{"formula": "orthorhombic copper zinc silicon sulfide", "case": "-0.75% (001) biaxial strain", "xc": "PET-MAD-S 1.6 (machine-learned potential)", "volume [Å³ per atom]": 17.7, "experiment": "unstrained Cu2ZnSiS4 (Pmn21): volume 18.26 Å³/atom (296 K, diffraction)"}